Formula, Symmetry, Case, experimental value, Method, Remark, Calculated minimum direct band gap [eV]
Sb2Se2Te, R3m, "sheet, 3 layers", -, HSE06@PBE, -, 0.297
Sr3P4 (010), "Fdd2, No. 43", 4.3 Å film, -, PBEsol, -, 1.373
antimony selenide (Sb2Se3), "Pnma, No. 62", "ultrathin sheet, 2 layers", "bulk Sb2Se3 (orthorhombic, Pnma): smallest direct gap = 1.17 eV (298 K)", HSE06@PBE, -, 1.332
SnSSe, "Cm, No. 8", -, -, PBE+rVV10L, -, 0.874
ordered Ge0.5Si0.5C, "R3m, No. 160", -, -, SCAN, -, 2.323
WMoS2Se2, Cm, "sheet, 1 layer", "WMoS2Se2 (alloy, P63/mmc): optical gap = 1.74 eV (nanostructure, UV-Vis absorbance)", PBE+D3(BJ), -, 1.530
GaAlNP, P3m1, "(11-20) surface, 5.2 Å film", -, HSE06, -, 2.427
AlN, Fm-3m, -, "AlN (F-43m): smallest direct gap = 5.93 eV (film, spectroscopic ellipsometry)", HSE06, -, 7.156
ordered InSe0.5S0.5, "P3m1, No. 156", -, -, PBE+D3(BJ), -, 0.498
delafossite copper indium oxide, -, -, -, LDA, doubtful: the gap is so narrow that the bands may be crossed or inverted, 0.493
AlB2P3, P3m1, "(11-20) surface, 8.5 Å film", -, HSEsol, -, 1.483
sodium telluride (Na2Te), "Fm-3m, No. 225", "(111) face, 8.2 Å film", -, revPBE, -, 2.412
WSSe, P-3m1, "sheet, 2 layers", "WSSe (alloy, P63/mmc): optical gap = 1.77 eV (1 layer, micro-photoluminescence peak)", vdW-DF-cx, -, 1.791
CdHgS2, P3m1, -, -, HSE06, -, 1.222
high-temperature clinoenstatite (MgSiO3), C2/c, -, "MgSiO3 (enstatite, Pbca): band gap = 8.8 eV (300 K, normal-incidence specular reflectance)", HSE06@PBE, -, 6.761
In2AlGaSe2Te2, Pm, "sheet, 1 layer", -, PBE+D3(BJ), -, 1.225
Janus PtSSe, -, "ultrathin sheet, 2 layers", -, LDA, -, 0.844
LiSbSe2, "Cm, No. 8", -, -, HSE06@PBE, "doubtful: the step to a band edge, which was taken from another method's bands, may not hold here", 0.373
galena (lead sulfide), -, "(110) face, 4.2 Å film", "bulk PbS (rocksalt, Fm-3m): smallest direct gap = 0.41 eV (300 K)", HSE06, -, 2.628
3C-SiC, F-43m, "(110) surface, 6.2 Å film, hydrogen-capped", "bulk SiC (3C, F-43m): smallest direct gap = 6.0 eV (298 K)", HSE06+D3(BJ), -, 3.441
1T-Sc2CCl2, P-3m1, "sheet, 1 layer", -, rVV10, -, 1.164
ZrV2O6H2, P-3m1, "sheet, 1 layer", -, LAK, -, 3.372
MgZn2S2Se (11-20), "P3m1, No. 156", 7.8 Å film, -, PBE0@PBE, -, 4.311
r-boron nitride, "R3m, No. 160", "ultrathin sheet, 3 layers", "BN (hexagonal (layered), P63/mmc): smallest direct gap = 6.42 eV (film, 300 K, photocurrent excitation spectroscopy)", PBE0@PBE, -, 6.538